HSE06+D3(BJ) gives C18H14N2S4 (P21/c) ((100) biaxial strain, ε∥ = +1%, ε⊥ = 0) a calculated band gap of 3.02 eV.
r²SCAN gives Al5As5InSb (Pmm2) a CBM effective mass of 0.32 m_e.
PET-OMAD-S (machine-learned potential) gives BaCu2O2 (I41/amd) (biaxial ε∥ = +3%, (110) plane) a volume of 16.5 Å³ per atom. Measurements on unstrained BaCu2O2 (I41/amd) find a volume of 16.48 Å³/atom (diffraction).
AM05 gives Ag4AlLa5 (P4/mmm) (remark: doubtful: it includes the strain energy of another functional's geometry) an enthalpy of formation of -0.17 eV atom⁻¹.
PBEsol predicts that CuFePt6 (I4/mmm) has an enthalpy of formation of -0.15 eV atom⁻¹.
LDA predicts that AsSeU (P4/nmm) has a calculated band gap of 0.00 eV. Measurements on it find a band gap of 0 eV (PbFCl type, metallic, no gap).
r²SCAN+rVV10 predicts that Ni7Pt (P-6m2) (biaxial ε∥ = +2.4%, (0001) plane) has a mean density of states in a window of roughly ±0.2 eV centred on EF of 1.418 states/eV per atom, an electron spin polarization in an energy window around EF of -78.75 % and a maximum local spin moment of 0.840 μ_B.
r²SCAN gives tetragonal perovskite O3RuSr (I4/mcm) a net magnetization of 0.40 μ_B/atom. In the lab, O3RuSr (orthorhombic perovskite, Pnma) shows a saturation moment per atom of 0.28 μB.
PET-OMat-S (machine-learned potential) predicts that AlIn7N4P4 (P3m1) has a volume of 20.3 Å³ per atom.
PBEsol predicts that Pb3Se4Sn (Cmmm) has an isotropic shear modulus μ (Hill approximation) of 30.16 GPa, a VRH Young's modulus of 76.35 GPa, a Poisson's ratio (Hill) of 0.266, a polycrystalline longitudinal sound velocity of 3.467 km/s, an aggregate shear-wave velocity VS of 1.958 km/s and a Debye temperature from elastic wave velocities of 213.9 K.
r²SCAN predicts that Al2C2CrNb3 (P3m1) (remark: without LO-TO splitting) has a maximum zone-center phonon frequency (no LO-TO splitting) of 649 1/cm.
WC gives Sr2AuHg3 (Imm2) a mean density of states in a window of roughly ±0.2 eV centred on EF of 0.570 states/eV per atom.
rVV10 predicts that C16H8Br8GaS4Se8 (C2/c) (under uniaxial strain of +1% in the [001] direction, other dimensions fixed) has a mean density of states in a window of roughly ±0.4 eV centred on EF of 0.073 states/eV per atom.
PBEsol gives BaHf2O6Sr (P4/mmm) a CBM effective mass of 0.46 m_e.
SevenNet-l3i5 (machine-learned potential) predicts that BaGeNi2 (P63/mmc) has an enthalpy of formation of -0.42 eV atom⁻¹.
PBEsol predicts that Co5Fe3Pt2 (P4/mmm) has a net magnetization of 1.75 μ_B/atom.
HSE06+D3 gives rhombohedral Bi2Se3 (R-3m) a cell length a of 4.133 Å, a c of 29.51 Å, a ρ of 7.471 g/cc, a mean nearest-neighbor separation of 2.885 Å, a shortest bond length from Bi to its first coordination sphere of 2.839 Å and a distance from bismuth to the furthest atom in its first coordination sphere of 3.068 Å. When it is measured, a = 4.142, c = 28.64 Å (rhombohedral quintuple-layer structure, hexagonal cell, powder X-ray diffraction) and the density is 7.66 g/cm³ (rhombohedral, 293 K).
WC predicts that CrF6Li2Na (R-3) has a net magnetization of 0.30 μ_B/atom.
SOGGA predicts that Co2Ag2Cu3 (I4mm) has a calculated band gap of 0.00 eV.
optPBE-vdW gives CuNb2 (P63/mmc) a volume of 16.3 Å³ per atom.
TASK gives ZrO2 (Pbcn) a calculated band gap of 5.58 eV. Experimentally, ZrO2 (phase not stated) has a band gap of 5.8 eV (indirect).
PET-MAD-S 1.6+D3(BJ) (machine-learned potential) gives CN6O (Pnma) (at 2 GPa) a volume of 11.7 Å³ per atom. In the lab, CN6O (Pnma) at ambient pressure shows a volume of 13.58 Å³/atom (150 K, diffraction).
HSE06 predicts that S4SiZr (I41/amd) (at 2 GPa) has a relative volume change of -2.210 %.
HSE06 gives CuAu-ordered CuInS2 (P-4m2) (-0.5% uniaxial strain along [110]) a volume of 21.4 Å³ per atom. When unstrained CuInS2 (I-42d) is measured, the volume is 21.22 Å³/atom (diffraction).
MS1 gives CoCu2In3 (P-3m1) (remark: doubtful: it includes the strain energy of another functional's geometry) an enthalpy of formation of 0.13 eV atom⁻¹.
SOGGA11-X predicts that Na2CdSiSeS3 (Cmc21) has a calculated band gap of 5.13 eV.
PET-OMat-S (machine-learned potential) gives Co2RuSi5Ti (P3m1) (remark: doubtful: it relaxed to a cell whose proportions differ from the given one's by over 8%) an enthalpy of formation of -0.43 eV atom⁻¹.
r²SCAN-L predicts that ZrCu4Cd (F-43m) has a volume of 14.6 Å³ per atom.
PBEsol gives Bi2O6W (C2/m) (biaxial ε∥ = -1%, (100) plane) a calculated lowest direct band-gap energy E_dir of 2.083 eV.
rVV10 gives C14H8S6 (P21/c) (remark: doubtful: the cell isn't fully relaxed) a softest optical mode frequency at q = 0 (negative if unstable) of 13.45 1/cm.
PET-OMAD-S (machine-learned potential) predicts that Ge6S2SeTe3 (Pmmm) has an enthalpy of formation of -0.10 eV atom⁻¹.
DD-RSH-CAM+SOC predicts that C14H10Ga2Cl4O4 (P-1) has a calculated band gap of 5.76 eV.